Computed values

HfCuSi₂ (P4/nmm, No. 129), -1.2% biaxial strain parallel to (001)
functional: PBEsol
electronic density of states near the Fermi level (within about 0.2 eV): 0.385 states/eV per atom
ΔE vs. the undeformed cell: 3.264 meV atom⁻¹
average of the two in-plane principal stresses (tension taken as positive): -3.166 GPa

ZnIn₂ (Cmmm, No. 65)
functional: HSE06
remark: doubtful: the k-mesh, or the interpolation on it, may be too coarse
electronic density of states near the Fermi level (within about 0.2 eV): 0.414 states/eV per atom

Zr₂PdSb₃ (P4̄m2, No. 115), -1.5% biaxial strain parallel to (001)
functional: r2SCAN
electronic density of states near the Fermi level (within about 0.2 eV): 0.469 states/eV per atom
ΔE vs. the undeformed cell: 5.857 meV atom⁻¹
average of the two in-plane principal stresses (tension taken as positive): -2.784 GPa

HfZrInAl (P4mm, No. 99)
functional: WC+SOC
electronic density of states near the Fermi level (within about 0.2 eV): 0.743 states/eV per atom
average v_F: 3.873 10⁵ m/s

CaAuSb (P6₃mc, No. 186), +1.2% [11̄00] uniaxial strain
functional: r2SCAN
electronic density of states near the Fermi level (within about 0.2 eV): 0.038 states/eV per atom
ΔE vs. the undeformed cell: 1.057 meV atom⁻¹
uniaxial stress (+ tensile, − compressive): 1.129 GPa

ZrNiCuAl (F4̄3m, No. 216)
functional: rSCAN
electronic density of states near the Fermi level (within about 0.2 eV): 0.416 states/eV per atom
average v_F: 3.904 10⁵ m/s

CaPdAuGa₂ (I4̄m2, No. 119)
functional: SCAN
electronic density of states near the Fermi level (within about 0.2 eV): 0.406 states/eV per atom

MgGd₃O (Pm3̄m, No. 221)
functional: r2SCAN
remark: not the ground state
electronic density of states near the Fermi level (within about 0.2 eV): 0.798 states/eV per atom
spin polarisation near the Fermi level: -22.14 %
Voigt–Reuss–Hill shear modulus: 33.10 GPa
VRH-averaged elastic modulus E: 85.02 GPa
elastic modulus C11: 100.2 GPa
elastic modulus C12: 48.48 GPa

CaScZnGa (F4̄3m, No. 216)
functional: r2SCAN
electronic density of states near the Fermi level (within about 0.2 eV): 0.463 states/eV per atom
average v_F: 4.902 10⁵ m/s
direction-averaged ω_p: 4.142 eV
(ρλ)_avg over directions: 17.25 10⁻¹⁶ Ω m²

orthorhombic osmium diboride
functional: WC
electronic density of states near the Fermi level (within about 0.2 eV): 0.203 states/eV per atom

Sc2HfIr2 (P-3m1)
functional: BLYP
electronic density of states near the Fermi level (within about 0.2 eV): 0.616 states/eV per atom

NbPt₂ (Immm, No. 71), +1.6% biaxial strain parallel to (001)
functional: PBEsol
electronic density of states near the Fermi level (within about 0.2 eV): 0.579 states/eV per atom
average v_F: 5.925 10⁵ m/s
ΔE vs. the undeformed cell: 12.49 meV atom⁻¹
average of the two in-plane principal stresses (tension taken as positive): 7.741 GPa

CoNiZnSn (I-4m2), on the lattice of CoNiZnGe
functional: PBEsol
electronic density of states near the Fermi level (within about 0.2 eV): 0.545 states/eV per atom
average v_F: 4.579 10⁵ m/s
largest on-site spin moment: 0.000 Bohr magnetons

Mn₃Ga₂Al (Cmmm, No. 65)
functional: PBEsol+SOC
electronic density of states near the Fermi level (within about 0.2 eV): 0.523 states/eV per atom
largest on-site spin moment: 2.557 Bohr magnetons
largest magnitude of the atomic orbital moment μ_L: 0.023 Bohr magnetons

AgVGe (P4/nmm, No. 129)
functional: optPBE-vdW
electronic density of states near the Fermi level (within about 0.2 eV): 0.960 states/eV per atom

TaTiSi2 (Pmn21), on the lattice of ZrTiSi2
functional: rMS-RPBEl
electronic density of states near the Fermi level (within about 0.2 eV): 0.546 states/eV per atom

Nb₃RuCN₃ (Pm, No. 6), lattice fixed to that of Mo₃RuCN₃
functional: optPBE-vdW
electronic density of states near the Fermi level (within about 0.2 eV): 0.378 states/eV per atom

MnAgZnIn (P4mm, No. 99), under uniaxial strain of -2.25% in the [110] direction, other dimensions fixed
functional: r2SCAN
remark: doubtful
electronic density of states near the Fermi level (within about 0.2 eV): 0.361 states/eV per atom
spin polarisation near the Fermi level: -35.09 %

TiPdZn2 (F-43m)
functional: LAK
electronic density of states near the Fermi level (within about 0.2 eV): 0.479 states/eV per atom
average v_F: 3.360 10⁵ m/s

V₃B₄ (Immm, No. 71), -2% [100] uniaxial strain
functional: SOGGA11
electronic density of states near the Fermi level (within about 0.2 eV): 0.470 states/eV per atom
ΔE vs. the undeformed cell: 6.396 meV atom⁻¹
uniaxial stress (+ tensile, − compressive): -11.04 GPa

Hf₂CoCuGe₂ (P3m1, No. 156)
functional: HSE06
electronic density of states near the Fermi level (within about 0.2 eV): 0.186 states/eV per atom

BaAgZnAl₂ (Imm2, No. 44)
functional: BLYP
electronic density of states near the Fermi level (within about 0.2 eV): 0.637 states/eV per atom

L12 Pt₃Ni
functional: r2SCAN+rVV10
remark: doubtful: the run may have ended in a false, metastable or unconverged electronic or spin state
electronic density of states near the Fermi level (within about 0.2 eV): 1.346 states/eV per atom
average v_F: 3.205 10⁵ m/s
spin polarisation near the Fermi level: -47.28 %
largest on-site spin moment: 0.999 Bohr magnetons

Y3Ru2In (P4/mmm)
functional: HSE06
electronic density of states near the Fermi level (within about 0.2 eV): 0.416 states/eV per atom
Voigt–Reuss–Hill shear modulus: 49.15 GPa
VRH-averaged elastic modulus E: 125.1 GPa
elastic modulus C11: 182.4 GPa
elastic modulus C12: 44.38 GPa
elastic modulus C13: 62.06 GPa

Ta₂Nb₂CN (P3m1, No. 156), -1% biaxial strain parallel to (112̄0)
functional: AM05
electronic density of states near the Fermi level (within about 0.2 eV): 0.367 states/eV per atom
ΔE vs. the undeformed cell: 4.602 meV atom⁻¹
average of the two in-plane principal stresses (tension taken as positive): -5.429 GPa

RhPt3 (Pm-3m)
functional: r2SCAN+rVV10
electronic density of states near the Fermi level (within about 0.2 eV): 1.715 states/eV per atom

Sc₂HfCu (P4/mmm, No. 123)
functional: LDA
electronic density of states near the Fermi level (within about 0.2 eV): 0.996 states/eV per atom
average v_F: 2.872 10⁵ m/s

PdCu₄As (F4̄3m, No. 216)
functional: HSE06
electronic density of states near the Fermi level (within about 0.2 eV): 0.362 states/eV per atom

Hf₂ZnN (R3̄m, No. 166), -2.4% biaxial strain parallel to (0001)
functional: PBEsol
electronic density of states near the Fermi level (within about 0.2 eV): 0.462 states/eV per atom
average v_F: 4.293 10⁵ m/s
ΔE vs. the undeformed cell: 16.12 meV atom⁻¹
average of the two in-plane principal stresses (tension taken as positive): -7.149 GPa

ScZrRuCu (P4mm)
functional: HSE12
electronic density of states near the Fermi level (within about 0.2 eV): 0.483 states/eV per atom

L12 Fe3Pt (Pm-3m)
functional: LDA (VWN)
electronic density of states near the Fermi level (within about 0.2 eV): 1.235 states/eV per atom
average v_F: 2.969 10⁵ m/s
spin polarisation near the Fermi level: -46.06 %
largest on-site spin moment: 2.658 Bohr magnetons
experiment: ordered moment 2.7 μB (for Fe)

Sr₄ZnIn (P4/mmm, No. 123), +2.4% [001] uniaxial strain
functional: r2SCAN+SOC
electronic density of states near the Fermi level (within about 0.2 eV): 0.790 states/eV per atom
ΔE vs. the undeformed cell: 1.935 meV atom⁻¹
uniaxial stress (+ tensile, − compressive): 0.565 GPa